DFT results

crystal & space group & case & method & remark & result & experimental value \\
\hline
In6AlSb7 & I-4m2 & - & HSE06 & - & computed largest energy gap near the Fermi level 0.506 eV; computed energy separation between the highest filled and lowest empty states 0.506 eV & - \\
MgZrTa$_{2}$O$_{8}$ & P2 & Vac$_{\mathrm{O}}^{0}$ defect (site 4 of 4), 24 atoms per supercell & HISS & - & computed largest energy gap near the Fermi level 3.739 eV; computed energy separation between the highest filled and lowest empty states 2.392 eV & - \\
YScAuAg & F-43m & (110) surface, 7.4 Å film & HSE06 & - & workfunction 3.36 eV & - \\
D03 triiron aluminide & - & Ni$_{\mathrm{Al}}$ defect, 1 out of 8 & PBEsol+DMFT & - & max. long-lived d moment (PM state) 2.323 μB; instantaneous d-shell moment (maximum over sites) 2.615 μB & - \\
Mo2S3Te & P2/m & - & HSE06+D3 & - & computed bandgap energy 1.09 eV & - \\
TiNbVIr & - & film with its surfaces parallel to the (110) planes, ~13 Å thick, outermost Ir replaced by Ru & PBEsol & - & workfunction 4.47 eV & - \\
ScHf5N5 & P-1 & neutral Hf vacancy (site 3 of 3), 33-atom cell, from the pure elements & r2SCAN+SOC & doubtful: it includes the strain energy of another functional's geometry & defect formation enthalpy ΔH$_{f}$ 2.96 eV & - \\
LaRu2GeP & I4mm & neutral Ru vacancy, 25-atom cell & HSE06 & - & density of electronic states g(E) within roughly 0.4 eV on either side of the Fermi level 0.357 states/eV per atom & - \\
Ba3CaGe2O8 & P-3m1 & Cl substituting for O (2-fold site), 1 in 16 & PBEsol & - & substitution energy E$_{sub}$ 3.55 eV & - \\
Ga2Al3P3Sb2 & Cm & - & r2SCAN & - & unit-cell edge length a 13.46 Å; length of lattice vector b 4.056 Å; c-axis lattice parameter 9.937 Å & - \\
Ta$_{2}$NiSi$_{2}$ & C2/m & - & r2SCAN+rVV10 & - & density of electronic states g(E) within roughly 0.4 eV on either side of the Fermi level 0.260 states/eV per atom & - \\
LiFeAl$_{2}$O$_{6}$ & C2/m & (010) surface, 12.6 Å thin film & HISS & not the ground state & largest atomic spin magnetic moment 2.965 μB & - \\
Ni3Bi2Te2 & C2/m & - & PBEsol & - & formation energy -0.16 eV atom⁻¹ & - \\
Pb4SSeTe2 & C2/m & - & r2SCAN & - & unit-cell edge length a 14.77 Å; length of lattice vector b 4.459 Å; c-axis lattice parameter 7.722 Å; crystallographic density D$_{x}$ 7.927 g/cm^3; mean distance to the closest neighbouring atom 3.093 Å; conventional unit cell angle β 100.0 deg & - \\
IrRhZn$_{4}$Si$_{2}$ & P-6m2 & (11-20) surface, 4.0 Å thin film & HISS & - & density of electronic states g(E) within roughly 0.2 eV on either side of the Fermi level 0.444 states/eV per atom & - \\
LaCo2SiP & I4mm & neutral O interstitial, 25-atom cell, from the pure elements & PBEsol & - & defect formation enthalpy ΔH$_{f}$ -1.55 eV & - \\
In8Bi4Se3S & C222 & - & r2SCAN+rVV10 & doubtful: it includes the strain energy of another functional's geometry & formation energy -0.30 eV atom⁻¹ & - \\
Hg$_{2}$Mo$_{2}$O$_{7}$ & P2/c & Nb$_{\mathrm{Mo}}$ defect, 1 out of 8 & HSE06 & - & computed energy separation between the highest filled and lowest empty states 0.000 eV & - \\
SrLa$_{2}$Sn$_{2}$ & P4/mbm & - & r2SCAN & - & computed bandgap energy 0.00 eV & - \\
Pt$_{3}$Pd$_{2}$Cu & P-3m1 & - & SCAN+rVV10 & doubtful: it includes the strain energy of another functional's geometry & formation energy -0.10 eV atom⁻¹ & - \\
MgLaCuZn & F-43m & (110) surface, 7.3 Å thin film & HISS & - & workfunction 3.10 eV & - \\
Ta3O7F & Cmmm & - & LDA & doubtful: it includes the strain energy of another functional's geometry & formation energy -3.33 eV atom⁻¹ & - \\
Sc$_{2}$HfIr$_{2}$ & P-3m1 & - & LDA & - & density of electronic states g(E) within roughly 0.2 eV on either side of the Fermi level 0.598 states/eV per atom & - \\
Ag$_{3}$AuS$_{2}$ & Ibam & (010) surface, 6.3 Å thin film & PBEsol & - & surface energy σ 0.28 J/m^2 & - \\
Ga$_{2}$AlAsSb$_{2}$ & Pm & Mg$_{\mathrm{Ga}}$ defect (site 1 of 4), 1 out of 8 & BEEF-vdW & doubtful: it includes the strain energy of another functional's geometry & substitution energy E$_{sub}$ 0.51 eV & - \\
Pb$_{4}$SSe$_{2}$Te & R3m & - & PBEsol & - & formation energy -0.50 eV atom⁻¹ & - \\
Sc$_{3}$Rh$_{2}$ & - & film with its surfaces parallel to the (0001) planes, ~11 Å thick, outermost Sc replaced by Hf & MS1 & - & density of electronic states g(E) within roughly 0.2 eV on either side of the Fermi level 0.742 states/eV per atom & - \\
Ba2Hf2ZrO8 & C2/m & - & PBEsol & - & conduction-band effective mass 1.24 mₑ & - \\
SnCd$_{3}$S$_{4}$ & I-42m & - & SCAN & doubtful: it includes the strain energy of another functional's geometry & formation energy -0.58 eV atom⁻¹ & - \\
CdAlAsSe & R3m & - & PBEsol & - & arithmetic mean of the Voigt and Reuss shear moduli 26.11 GPa; Young's modulus E in the Hill approximation 68.62 GPa; elastic tensor component C$_{11}$ 99.05 GPa; elastic tensor component C$_{12}$ 41.60 GPa; elastic tensor component C$_{13}$ 39.14 GPa; elastic tensor component C$_{33}$ 117.1 GPa & - \\
Ba2V2O7 & C2/m & (110) surface, 6.2 Å film & HSE06 & - & computed bandgap energy 4.91 eV & bulk Ba2V2O7 (P-1): band gap = 3.09 eV (powder, UV-visible absorption edge) \\
Ta$_{3}$NbW$_{2}$Ru$_{2}$ & Pmm2 & Vac$_{\mathrm{Ta}}^{0}$ defect (site 2 of 3), 32 atoms per supercell & HSE06 & - & density of electronic states g(E) within roughly 0.4 eV on either side of the Fermi level 0.422 states/eV per atom & - \\